Computed values

Q: What does r2SCAN meta-GGA give for a (110) slab of Fe₄Ir (about 9 Å thick ({310} on the underlying cubic axes), with Mo for the outermost Fe)?
A: The total magnetic moment per atom is 1.72 Bohr magnetons per atom.

Q: What does r2SCAN meta-GGA give for the (101) face of tetragonal U₂N₂Te in I4/mmm, no. 139 (7.3 Å film)?
A: The total magnetic moment per atom is 0.80 Bohr magnetons per atom.

Q: What does r2SCAN+rVV10 give for the (112̄0) face of trigonal CsScMnBr₆ in P312, no. 149 (13.6 Å film)?
A: The total magnetic moment per atom is 0.56 Bohr magnetons per atom.

Q: What does rVV10 give for a 2D form of orthorhombic DySI in Pmmn, no. 59 (1 layer) (remark: not the ground state)?
A: The total magnetic moment per atom is 1.67 Bohr magnetons per atom.

Q: What does r2SCAN meta-GGA give for the (112̄0) face of rhombohedral Rh₂Co₄Pt in R3m, no. 160 (6.5 Å film)?
A: The total magnetic moment per atom is 1.44 Bohr magnetons per atom.

Task: estimate the DFT (PBEsol) result for the (101̄0) face of trigonal HfZr₂Co₃ in P3̄m1, no. 164 (3.8 Å film) (remark: doubtful).
Answer: total magnetic moment per atom 0.00 Bohr magnetons per atom

Task: estimate the PBEsol+U result for the (110) face of cubic DyAl in Pm3̄m, no. 221 (10.1 Å film) (remark: doubtful: the cells may be in different spin or electronic states, so their differences needn't come from the stated change).
Answer: total magnetic moment per atom 2.58 Bohr magnetons per atom

Task: estimate the DFT-LDA result for the (001) face of cubic Cr₄SnS₈ in F4̄3m, no. 216 (5.0 Å film).
Answer: total magnetic moment per atom 0.91 Bohr magnetons per atom

Task: estimate the r2SCAN+rVV10 result for trigonal PdNi₂ in P3̄m1, no. 164.
Answer: total magnetic moment per atom 0.63 Bohr magnetons per atom

Measurements on CrFeCoGa (F-43m) find a saturation moment per atom of 0.5175 μB (cubic quaternary Heusler, LiMgPdSn type, 8 K, magnetisation isotherm).
Q: What does TASK give for CrFeCoGa in F-43m?
A: The total magnetic moment per atom is 1.40 Bohr magnetons per atom.

Q: What does HISS give for the (100) face of tetragonal Mn₂Fe₅Al in I4/mmm, no. 139 (3.9 Å film)?
A: The total magnetic moment per atom is 2.67 Bohr magnetons per atom.

Q: What does mTASK give for a sheet of MnCr2O8 in P-3 (2 layers)?
A: The total magnetic moment per atom is 0.27 Bohr magnetons per atom.

Task: estimate the HSE06 hybrid DFT result for cubic CrNi₃S₄ in P4̄3m, no. 215 (remark: doubtful).
Answer: total magnetic moment per atom 0.25 Bohr magnetons per atom

Task: estimate the r2SCAN meta-GGA result for the (100) face of tetragonal CsCuCoS₂ in I4̄m2, no. 119 (5.7 Å film) (remark: doubtful).
Answer: total magnetic moment per atom 0.42 Bohr magnetons per atom

Task: estimate the DFT (PBEsol) result for the (100) face of tetragonal ZrCo₂P₂ in I4/mmm, no. 139 (5.5 Å film).
Answer: total magnetic moment per atom 0.00 Bohr magnetons per atom

Task: estimate the LDA+U result for a (111) slab of Cs₂MnBr₆ (about 12 Å thick (on the ordered crystal's own axes)).
Answer: total magnetic moment per atom 0.33 Bohr magnetons per atom

Task: estimate the mTASK result for PuBr3-type neodymium bromide.
Answer: total magnetic moment per atom 0.75 Bohr magnetons per atom

Task: estimate the r2SCAN meta-GGA result for the (101) face of tetragonal Cu₂ZrF₈ in I422, no. 97 (4.7 Å film).
Answer: total magnetic moment per atom 0.18 Bohr magnetons per atom

Task: estimate the r2SCAN meta-GGA result for trigonal CsFeGaF₆ in P312, no. 149.
Answer: total magnetic moment per atom 0.44 Bohr magnetons per atom

Q: What does DFT (PBEsol) give for tetragonal Fe₄CoPdNi₂ in I4mm, no. 107?
A: The total magnetic moment per atom is 1.70 Bohr magnetons per atom.

Task: estimate the HSE06 hybrid DFT result for the (101) surface of FeRh3Al2 in P4/mmm (8.4 Å film).
Answer: total magnetic moment per atom 0.77 Bohr magnetons per atom

Task: estimate the r2SCAN meta-GGA result for the (100) face of orthorhombic iridium tetrafluoride (IrF₄) in Fdd2, no. 43 (14.0 Å film).
Answer: total magnetic moment per atom 0.33 Bohr magnetons per atom

Task: estimate the r2SCAN meta-GGA result for CaLaCo4P4 in P4/mmm.
Answer: total magnetic moment per atom 0.30 Bohr magnetons per atom

Task: estimate the r2SCAN meta-GGA result for PdNiF2 in R-3m.
Answer: total magnetic moment per atom 0.46 Bohr magnetons per atom